Simulation summary

compound  symmetry  system  theory  remark  result  measured
CGe2Si5  P3m1  -  DFT (r2SCAN)  -  V/N 18 Å³/atom  -
IrPdCuGa  F-43m  -  DFT-PBEsol  -  frequency of the lowest Γ-point optical mode (negative values denote imaginary frequencies) 147.7 cm-1; electron-phonon coupling parameter 0.116; electronic mean free path ℓ at 300 K 30.27 nm  -
Cd2HgSeTe2  C2  -  DD-PBE0  -  calculated E_g^dir 1.071 eV  -
GeSc2Te4  R-3m  -  DFT (LDA)  -  calculated electronic band gap 0.4 eV  -
BaMg2AgGa  I4mm  -  r2SCAN+D3(BJ)-ATM  -  V/N 26 Å³/atom  -
Sc3Ru2Tl  P4/mmm  at the lattice parameters of Sc3Ru2Al  hybrid DFT (HSE06)  -  density of states N(E) averaged over approximately E_F ± 0.2 eV 0.319 states/eV per atom  -
ScSn2NbO6  Amm2  -  DFT (r2SCAN)  without LO-TO splitting  top zone-centre optical mode 743 cm-1  -
ordered Ba0.75Sr0.25Mg  Im-3m  -  hybrid DFT (HSE06)  -  V/N 41 Å³/atom  -
MgSiN2  Cm  -  RPA@r2SCAN  -  formation enthalpy -1.2 eV per atom  -
LaScGa2  P4/mmm  uniaxially strained by -1% along [001]  DFT (r2SCAN)  -  frequency of the lowest Γ-point optical mode (negative values denote imaginary frequencies) 83.42 cm-1  -
VRu2Zn  P4/mmm  -0.5% uniaxial strain along [110]  MS-B86bl  -  V/N 13 Å³/atom  -
Hf2TeSe4S2  C2  -  hybrid DFT (HSE06)  -  electron effective mass m* 0.97 mₑ  -
YFCl2  P63/mmc  -  vdW-DF3-opt1  -  V/N 21 Å³/atom  -
Co2HfV  P4/mmm  -  r2SCAN-L  -  calculated electronic band gap 0.0 eV  -
LiTiPdGa  F-43m  -  r2SCAN0  -  calculated electronic band gap 1.9 eV  -
B6P2AsSb3  P3m1  -0.8% biaxial strain in the (10-10) plane  DFT (r2SCAN)  doubtful: the gap is so narrow that the bands may be crossed or inverted  calculated electronic band gap 0.1 eV  -
Mg3GeTe4  I-42m  -  DFT (r2SCAN)  -  V/N 35 Å³/atom  -
TiPdSi  P-62m  -  r2SCAN+rVV10  -  formation enthalpy -0.9 eV per atom  -
FeGaPb  F-43m  -  PET-OMat-S (machine-learned potential)  not the ground state  formation enthalpy 0.4 eV per atom  -
ZrRhAu2  P4/mmm  -  hybrid DFT (HSE06)  -  calculated electronic band gap 0.0 eV  -
PbGeTe4  I422  biaxially strained by +1% in the (001) plane, cell otherwise fixed  r2SCAN+SOC  -  density of states N(E) averaged over approximately E_F ± 0.2 eV 0.130 states/eV per atom; E(ε) − E(0) 2.056 meV per atom; ⟨σ_∥⟩ (tension positive) 1.042 GPa  -
CsGaTe2  C2  -  DFT (r2SCAN)  -  V/N 48 Å³/atom  CsGaTe2 (C2/c): volume 38.40 Å³/atom (diffraction)
HfNb2Au9  P-3m1  at the lattice parameters of Nb2VAu9  DFT (r2SCAN)  doubtful: two programs disagree under PBEsol  density of states N(E) averaged over approximately E_F ± 0.4 eV 1.305 states/eV per atom  -
Hg2Ge2P3Bi  C2  -  DFT (LDA)  -  V/N 24 Å³/atom  -